NdMgGa (P-62m): calculated and measured properties

### Volume
| source | value | notes |
|---|---|---|
| r²SCAN | 24.2 Å³/atom | calculated |
| expt. | 24.05 Å³/atom | diffraction |